With vdW-DF-cx, we obtain for NaGaSSe [P3m1] (remark: doubtful: it includes the strain energy of another functional's geometry) an enthalpy of formation of -0.4 eV per atom.
Calculations on WMo4As4P [Cm] (+1.6% biaxial strain in the (001) plane) with SCAN yield an electronic DOS in a window of about ±0.2 eV centered on the Fermi energy of 0.391 states/eV per atom.
With PET-OMAD-S (machine-learned potential), we obtain for intermetallic Cu6Al5 [C2/c] (+1% biaxial strain parallel to (001)) an E_strained − E_unstrained of 1.026 meV/atom and an average in-plane stress (tensile positive) of 1.163 GPa.
Calculations on rock-salt tin(II) telluride [Fm-3m] (-3% biaxial strain parallel to (001)) with r²SCAN (remark: without LO-TO splitting) yield a highest-frequency Γ mode without LO–TO splitting of 36 1/cm. Experiment gives unstrained SnTe (rock salt, Fm-3m) a zone-centre TO phonon of 25.8 cm⁻¹ (4 K).
With PW91, we obtain for ordered W0.5Mo0.5N [P-6m2] (remark: doubtful: it includes the strain energy of another functional's geometry) an enthalpy of formation of -0.5 eV per atom.
Calculations on Ru2TaSn [Fm-3m] with MACE-MPA-0 (machine-learned potential) yield an average volume per atom of 16 Å^3/atom.
With GGA-PBE, we obtain for bismuth oxyselenide [I4/mmm] an a-axis length of 3.927 angstrom, a c of 12.41 angstrom, a density of 9.182 g/cm³ and an average nearest-neighbour interatomic distance of 2.538 angstrom. In the lab, it shows a = 3.89 Å (body-centred tetragonal layered, X-ray diffraction).
With LDA (VWN), we obtain for AuSbSe2 [P4mm] a calculated bandgap energy of 0.0 eV.